{"compound": "CaAl2O4", "space_group": "P21/m", "method": "HSE06", "cell length a [Å]": 5.548, "length of lattice vector b [Å]": 3.767, "c-axis lattice parameter [Å]": 7.044, "conventional unit cell angle β [degrees]": 101.4, "lab value": "a = 5.556, b = 3.763, c = 7.056 Å (on the paper's own axes)"}
{"compound": "strontium tellurate (SrTeO4)", "space_group": "#88", "method": "HSE06", "cell length a [Å]": 7.744, "length of lattice vector b [Å]": 11.97, "c-axis lattice parameter [Å]": 5.476}
{"compound": "Hf5Ge3", "space_group": "#193", "system": "Ti_{Hf} (8-fold site), 5% Ti", "method": "r2SCAN", "cell length a [Å]": 7.939, "c-axis lattice parameter [Å]": 5.508, "average distance from the dopant site to its 8 nearest neighbors [Å]": 2.760, "relative change in volume per atom [%]": -0.885}
{"compound": "Rb3As2", "space_group": "C2/c", "method": "r2SCAN", "cell length a [Å]": 9.074, "length of lattice vector b [Å]": 9.286, "c-axis lattice parameter [Å]": 9.119}
{"compound": "Hf2Nb2In", "space_group": "#139", "method": "r2SCAN", "cell length a [Å]": 3.432, "c-axis lattice parameter [Å]": 17.21}
{"compound": "CaFeNiSi2", "space_group": "#119", "system": "Zn_{Fe}, 1 in 5", "method": "r2SCAN", "cell length a [Å]": 3.926, "c-axis lattice parameter [Å]": 9.869, "average distance from the dopant site to its 4 nearest neighbors [Å]": 2.416, "relative change in volume per atom [%]": 1.606}
{"compound": "HfSnGe2O8", "space_group": "#6", "system": "F_{O} (site 6 of 8), 1 in 32", "method": "r2SCAN", "cell length a [Å]": 4.603, "length of lattice vector b [Å]": 3.081, "c-axis lattice parameter [Å]": 9.277, "average distance from the dopant site to its 3 nearest neighbors [Å]": 2.164, "relative change in volume per atom [%]": 1.549}
{"compound": "Sr2Cr3As2O2", "space_group": "#5", "system": "Si_{As}, 1 in 8", "method": "PBEsol", "cell length a [Å]": 5.584, "length of lattice vector b [Å]": 5.584, "c-axis lattice parameter [Å]": 9.603, "average distance from the dopant site to its 4 nearest neighbors [Å]": 2.433, "relative change in volume per atom [%]": -0.565}
{"compound": "Fe13Ge3", "space_group": "#221", "system": "Pt_{Fe} (site 1 of 4), 1 in 26", "method": "PBEsol", "cell length a [Å]": 5.658, "average distance from the dopant site to its 8 nearest neighbors [Å]": 2.528, "relative change in volume per atom [%]": 1.713}
{"compound": "Mg2RuGa", "space_group": "#194", "method": "r2SCAN", "cell length a [Å]": 4.316, "c-axis lattice parameter [Å]": 8.685}
{"compound": "MgHgSeTe", "space_group": "#25", "system": "P_{Te}, 25% P", "method": "PBEsol", "cell length a [Å]": 4.370, "length of lattice vector b [Å]": 4.269, "c-axis lattice parameter [Å]": 6.278, "average distance from the dopant site to its 4 nearest neighbors [Å]": 2.487, "relative change in volume per atom [%]": -4.309}
{"compound": "6H-BaFeO3", "space_group": "P63/mmc", "system": "Ta substituting for Fe (site 2 of 2), 1 in 6", "method": "PBEsol", "cell length a [Å]": 5.631, "c-axis lattice parameter [Å]": 13.75, "average distance from the dopant site to its 6 nearest neighbors [Å]": 1.982, "relative change in volume per atom [%]": 3.461}
{"compound": "InGa3PSb3", "space_group": "#38", "system": "Te_{Sb} (next to 3 Ga and 1 In), 1 in 12", "method": "r2SCAN", "cell length a [Å]": 4.320, "length of lattice vector b [Å]": 8.607, "c-axis lattice parameter [Å]": 12.20, "average distance from the dopant site to its 4 nearest neighbors [Å]": 2.787, "relative change in volume per atom [%]": 1.330}
{"compound": "Cd5OS4", "space_group": "I-4m2", "system": "P substituting for S (site 2 of 2), 1 in 12", "method": "HSE06", "cell length a [Å]": 4.067, "c-axis lattice parameter [Å]": 28.22, "average distance from the dopant site to its 4 nearest neighbors [Å]": 2.555, "relative change in volume per atom [%]": 0.336}
{"compound": "In3GaAl2Sb6", "space_group": "#3", "system": "Ge_{In} (site 1 of 2), 1 in 6", "method": "r2SCAN", "cell length a [Å]": 6.345, "length of lattice vector b [Å]": 6.384, "c-axis lattice parameter [Å]": 9.970, "average distance from the dopant site to its 4 nearest neighbors [Å]": 2.744, "relative change in volume per atom [%]": -0.556}
{"compound": "MgLa2Zn4Si3", "space_group": "C222", "system": "Li substituting for Zn (site 1 of 3), 1 in 12", "method": "r2SCAN", "cell length a [Å]": 5.996, "length of lattice vector b [Å]": 6.004, "c-axis lattice parameter [Å]": 10.69, "average distance from the dopant site to its 4 nearest neighbors [Å]": 2.564, "relative change in volume per atom [%]": 0.141}
{"compound": "PbClI", "space_group": "#156", "method": "r²SCAN+rVV10", "cell length a [Å]": 4.465, "c-axis lattice parameter [Å]": 6.291, "crystal density [g/cm^3]": 5.650, "mean nearest-neighbour (NN) spacing [Å]": 3.026, "average spacing between adjacent layers [Å]": 6.291}
{"compound": "MgZn3Se2Te2", "space_group": "#8", "method": "r2SCAN", "cell length a [Å]": 14.07, "length of lattice vector b [Å]": 4.212, "c-axis lattice parameter [Å]": 7.318, "conventional unit cell angle β [degrees]": 99.85}
{"compound": "RbMgBO3", "space_group": "P213", "method": "r2SCAN", "cell length a [Å]": 6.929}
{"compound": "Ba2MgAs2", "space_group": "#36", "system": "Rb_{Ba} (7-fold site), 1 in 12", "method": "r2SCAN", "cell length a [Å]": 4.572, "length of lattice vector b [Å]": 17.36, "c-axis lattice parameter [Å]": 8.274, "average distance from the dopant site to its 7 nearest neighbors [Å]": 3.428, "relative change in volume per atom [%]": 0.216}
{"compound": "BaSbAs", "space_group": "#11", "system": "Sr_{Ba}, 1 in 8", "method": "r2SCAN", "cell length a [Å]": 4.664, "length of lattice vector b [Å]": 4.317, "c-axis lattice parameter [Å]": 9.860, "average distance from the dopant site to its 10 nearest neighbors [Å]": 3.489, "relative change in volume per atom [%]": -1.333}
{"compound": "BaPtZnIn", "space_group": "R3m", "system": "Fe substituting for Pt, 1 in 8", "method": "r2SCAN", "cell length a [Å]": 4.511, "c-axis lattice parameter [Å]": 18.17, "average distance from the dopant site to its 6 nearest neighbors [Å]": 2.678, "relative change in volume per atom [%]": 0.213}
{"compound": "Cd2SSe", "space_group": "P-1", "method": "PBEsol", "cell length a [Å]": 3.895, "length of lattice vector b [Å]": 7.793, "c-axis lattice parameter [Å]": 8.729}
{"compound": "RbKPb2As2", "space_group": "#156", "method": "r2SCAN", "cell length a [Å]": 4.327, "c-axis lattice parameter [Å]": 12.76}